First-principles data

compound, space group, case, method, remark, result, experiment
Al1 Ir1 Ru1 Ti1, P4mm, uniaxial strain ε = +3% along [001], r2SCAN, doubtful, strain energy 13.13 meV atom⁻¹, -
Cd1 In2 S4, Fd-3m, -, PBEsol, -, volume per atom 22.8 Å³/atom, volume = 22.48 Å³/atom (diffraction)